Calculated properties

We ran DFT-PBE on Hf3ZrO8 (space group Amm2) (-0.5% uniaxial strain along [001]) and found that its E_strained − E_unstrained is 0.297 meV per atom and its stress along the uniaxial loading direction (positive for tension) is -1.331 GPa.

As measured, Cd2Ta2O7 (Fd-3m) has a volume of 12.71 Å³/atom (diffraction). We ran DFT-PBEsol on Cd2Ta2O7 (space group Fd-3m) and found that its atomic volume is 12.8 Å^3/atom.

When Ge1 O8 Si1 Sn2 (space group I-4) is calculated with MACE-MPA-0 (machine-learned potential), the bulk modulus is 191 GPa.

Measurements on C1 Si1 (cubic, beta, F-43m) find a formation enthalpy of -65.3 kJ/mol (298.15 K). When C1 Si1 (space group P63mc) is calculated with DFT-PBE (remark: doubtful: it includes the strain energy of another functional's geometry), the ΔHf is -0.24 eV per atom.

When Pb2 Se3 Sn1 (space group I4/mmm) (2 GPa) is calculated with DFT-PBEsol, the atomic volume is 26.8 Å^3/atom.

When Pd2Ge (space group Pnma) is calculated with DFT-PBE, the density of states within about 0.4 eV of the Fermi energy is 0.214 states/eV per atom.

When ordered CdSe0.25Te0.75 (space group P3m1) (under biaxial strain of -2% in the (0001) plane) is calculated with DFT-PBE (remark: doubtful: the gap is so narrow that the bands may be inverted), the conduction-band effective mass is 0.04 mₑ.

When Ge3 Ni1 Si3 Ti5 (space group Imm2) is calculated with WC, the computed energy gap is 0.00 eV.